First-principles data

With DFT-HSE06, we obtain for orthorhombic Hf2Pb2CGe3 (Pmm2, no. 25) a calculated band gap of 0.00 eV.
With HSEsol, we obtain for orthorhombic platinum cadmium oxide Pt3CdO6 (Cmmm, no. 65) a calculated band gap of 1.17 eV.
With HSE03, we obtain for hexagonal intermetallic InPd (P63/mmc, no. 194) (at the lattice parameters of InCu) a calculated band gap of 0.00 eV. In experiments on unstrained InPd (B2, Pm-3m), the band gap is 0 eV (a metal, no gap).
Calculations on W2MoS6 (Cm) with vdW-DF-C09 yield a calculated band gap of 0.96 eV.
Calculations on tetragonal ZnGa2SiN4 (I-42m, no. 121) with DFT-HSE06 yield a calculated band gap of 3.94 eV.
Calculations on orthorhombic B3As2Sb (Imm2, no. 44) (-1.5% uniaxial deformation along [010]) with DFT (LDA) yield a calculated band gap of 0.80 eV.
With PBEsol+DMFT, we obtain for LaMnBiO6 (P312) (remark: not the ground state) a calculated band gap of 2.43 eV.
With HSE12s, we obtain for rhombohedral In2B3AsBi4 (R3m, no. 160) a calculated band gap of 0.00 eV.
Calculations on tetragonal SrSiN2 (I-42d, no. 122) with DD-r2SCANH yield a calculated band gap of 5.40 eV. Measurements on SrSiN2 (P21/c) find a band gap of 4.2 eV (powder, diffuse reflectance).
Calculations on hexagonal lanthanum nickel germanide LaNiGe (P-6m2, no. 187) with DFT-HSE06 yield a calculated band gap of 0.00 eV.
With DFT-HSE06, we obtain for monoclinic ordered CaHf0.5Zr0.5N2 (P2/m, no. 10) a calculated band gap of 1.42 eV.
Calculations on rhombohedral ordered CdSe0.5Te0.5 (R3m, no. 160) with ωB97X yield a calculated band gap of 4.96 eV.
Calculations on orthorhombic intermetallic Ti4NiAg (Cmmm, no. 65) (at the lattice parameters of Ti4PdAg) with DFT-HSE06 yield a calculated band gap of 0.00 eV.
With r2SCAN0+SOC, we obtain for monoclinic WO3 (P21/c, no. 14) (+1% uniaxial deformation along [010]) (remark: doubtful: the cells may differ in a second way, such as a distortion that only some of them made, so their differences needn't come from the stated change) a calculated band gap of 3.87 eV. Experimentally, unstrained WO3 (P21/c) has a band gap of 2.8 eV (approximate).
With DFT-HSE06, we obtain for rhombohedral intermetallic V4Cr (R-3m, no. 166) (under +0.75% shear between [11-20] and [0001]) a calculated band gap of 0.00 eV.
Calculations on Mo3IrCuAl3 (P3m1) with DFT-r2SCAN yield a calculated band gap of 0.00 eV.
With DFT-HSE06, we obtain for tetragonal sodium magnesium lead selenide Na2MgPbSe4 (I-4, no. 82) (at a pressure of 1 GPa) a calculated band gap of 2.00 eV.
With DFT-HSE06, we obtain for tetragonal intermetallic TiMo3 (P4/nmm, no. 129) a calculated band gap of 0.00 eV.
With TASK, we obtain for CsCl-type RuSi (Pm-3m) a calculated band gap of 0.00 eV. In experiments on RuSi (P213), the band gap is 0.31 eV (activated resistivity).
Calculations on NaCaTeI (R3m) with PBEsol0 yield a calculated band gap of 3.97 eV.
With r2SCAN+D3(BJ)-ATM, we obtain for rhombohedral BiAlO3 (+2.4% equibiaxial strain in (11-20)) a calculated band gap of 3.40 eV.
With DFT-HSE06, we obtain for cubic intermetallic Hf2RuRh (Fm-3m, no. 225) (at the lattice parameters of Ti2RuRh) a calculated band gap of 0.00 eV.
Calculations on HfZrMoCo (P4mm) (on the lattice of HfZrMoRh) with SCAN yield a calculated band gap of 0.00 eV.
With DFT-HSE06, we obtain for tetragonal copper manganese selenide Cu4MnSe4 (I-42m, no. 121) (at a pressure of 4 GPa) a calculated band gap of 0.00 eV.
With DFT-HSE06, we obtain for monoclinic La6As2PSb3 (C2/m, no. 12) a calculated band gap of 0.00 eV.
With DFT-HSE06, we obtain for monoclinic BeZn2CdSeTe3 (Pm, no. 6) a calculated band gap of 1.76 eV.
With DFT-HSE06, we obtain for monoclinic Ag4TiTe2S2 (C2, no. 5) a calculated band gap of 1.93 eV.
With DFT-HSE06, we obtain for monoclinic PtTeF2 (P21/m, no. 11) a calculated band gap of 1.91 eV.
With rVV10, we obtain for graphite (C) (P63/mmc) (+2% uniaxial strain along [1-100], other dimensions held) a calculated band gap of 0.00 eV. In the lab, unstrained C (graphite, P63/mmc) shows a band gap of 0.0 eV (0 K).
Calculations on cubic AgPF6 (Fm-3m, no. 225) with DFT-HSE06 yield a calculated band gap of 5.27 eV.
With DFT (LDA), we obtain for AlBN2 (Cm) (-0.5% biaxial strain in the (010) plane) a calculated band gap of 2.38 eV.
With DFT-HSE06, we obtain for ScZrRuCo (F-43m) (on the lattice of ScZrRuIr) a calculated band gap of 0.00 eV.